Computed values

Fe5Co6In (space group Immm) / PBEsol / unit-cell parameter a 4.016 Å / lattice constant b 5.752 Å / c-axis length 12.06 Å / ρ_calc 8.914 g cm⁻³ / average nearest-neighbour interatomic distance 2.405 Å / minimum first-shell distance around Fe 2.379 Å
VSnS3Se (space group Ima2), +1% equibiaxial strain in (001) / PBEsol / unit-cell parameter a 7.830 Å / lattice constant b 10.39 Å / c-axis length 6.506 Å / ρ_calc 4.327 g cm⁻³ / average nearest-neighbour interatomic distance 2.404 Å / minimum first-shell distance around Se 2.530 Å
Mo2AlN (space group P6_3/mmc), -1% equibiaxial strain in (11-20) / r2SCAN / unit-cell parameter a 2.823 Å / c-axis length 14.52 Å / ρ_calc 7.627 g cm⁻³ / average nearest-neighbour interatomic distance 2.299 Å / minimum first-shell distance around N 2.148 Å / longest center-to-vertex distance in the N coordination polyhedron 2.172 Å
SnSi6C3Ge4 (space group Cm), uniaxially strained by -1.5% along [100] / PBEsol / unit-cell parameter a 10.79 Å / lattice constant b 3.189 Å / c-axis length 13.17 Å / ρ_calc 4.520 g cm⁻³ / average nearest-neighbour interatomic distance 2.128 Å / minimum first-shell distance around Ge 2.299 Å
ZnCdTe2 (space group P-4m2), +3% uniaxial strain along [110] / r2SCAN / unit-cell parameter a 4.506 Å / c-axis length 12.63 Å / ρ_calc 5.613 g cm⁻³ / average nearest-neighbour interatomic distance 2.733 Å / minimum first-shell distance around Cd 2.822 Å / longest center-to-vertex distance in the Cd coordination polyhedron 2.827 Å
In2GeTe (space group I-42d) / r2SCAN / unit-cell parameter a 6.395 Å / c-axis length 12.82 Å / ρ_calc 5.447 g cm⁻³ / average nearest-neighbour interatomic distance 2.699 Å
MoW6 (space group C2/m), under an applied pressure of 6 GPa / r2SCAN / unit-cell parameter a 18.11 Å / lattice constant b 4.453 Å / c-axis length 2.730 Å / ρ_calc 18.18 g cm⁻³ / average nearest-neighbour interatomic distance 2.727 Å / minimum first-shell distance around W 2.725 Å
K2LiGaF6 (space group Fm-3m) / HSE06 / unit-cell parameter a 8.006 Å / ρ_calc 3.480 g cm⁻³ / average nearest-neighbour interatomic distance 2.112 Å / minimum first-shell distance around Li 2.095 Å / longest center-to-vertex distance in the Li coordination polyhedron 2.095 Å; vs observed: a = 7.97 Å (powder X-ray diffraction)
La2STeH2 (space group P-3m1), uniaxially strained by +2% along [1-100] / HSE06 / unit-cell parameter a 4.190 Å / c-axis length 8.133 Å / ρ_calc 5.972 g cm⁻³ / average nearest-neighbour interatomic distance 2.638 Å / minimum first-shell distance around S 3.015 Å / longest center-to-vertex distance in the S coordination polyhedron 3.071 Å
Mo2Ir3Co3 (space group Pm), uniaxially strained by +1% along [100] / r2SCAN / unit-cell parameter a 5.393 Å / lattice constant b 4.261 Å / c-axis length 5.346 Å / ρ_calc 14.78 g cm⁻³ / average nearest-neighbour interatomic distance 2.591 Å / minimum first-shell distance around Ir 2.580 Å
Ti5ZnGa2 (space group I4/mmm) / r2SCAN / unit-cell parameter a 4.000 Å / c-axis length 15.81 Å / ρ_calc 5.831 g cm⁻³ / average nearest-neighbour interatomic distance 2.788 Å
VP (space group I4_1md) / r2SCAN / unit-cell parameter a 3.155 Å / c-axis length 10.60 Å / ρ_calc 5.160 g cm⁻³ / average nearest-neighbour interatomic distance 2.376 Å; vs observed: VP (P63/mmc): density = 5 g/cm³ (X-ray)
NbPd2 (space group Immm), uniaxially strained by +3% along [100] / r2SCAN / unit-cell parameter a 2.916 Å / lattice constant b 3.839 Å / c-axis length 8.425 Å / ρ_calc 10.76 g cm⁻³ / average nearest-neighbour interatomic distance 2.786 Å / minimum first-shell distance around Pd 2.786 Å
SrCaF4 (space group P4/mmm), -2% biaxial strain in the (001) plane / HSE06 / unit-cell parameter a 3.902 Å / c-axis length 17.21 Å / ρ_calc 3.872 g cm⁻³ / average nearest-neighbour interatomic distance 2.413 Å / minimum first-shell distance around Sr 2.464 Å / longest center-to-vertex distance in the Sr coordination polyhedron 2.466 Å
Mn23B6 (space group Fm-3m), at 1.5 GPa / PBEsol (remark: doubtful) / unit-cell parameter a 10.33 Å / ρ_calc 8.014 g cm⁻³ / average nearest-neighbour interatomic distance 2.101 Å / mean bond length between the B site and its 8 nearest neighbours 2.070 Å
TiNb2MoS8 (space group Imm2), under an applied pressure of 1.5 GPa / r2SCAN+D3(BJ) / unit-cell parameter a 3.261 Å / lattice constant b 23.71 Å / c-axis length 5.706 Å / ρ_calc 4.412 g cm⁻³ / average nearest-neighbour interatomic distance 2.429 Å / minimum first-shell distance around Nb 2.451 Å